{"compound": "tin selenide (SnSe)", "space_group": "Pmn2_1", "expt.": "SnSe (orthorhombic (GeS-type, Pnma)): smallest direct gap = 1.07 eV (single crystal, 20 K, photoreflectance)", "method": "HSE06 hybrid DFT", "calculated direct band gap [eV]": 1.49}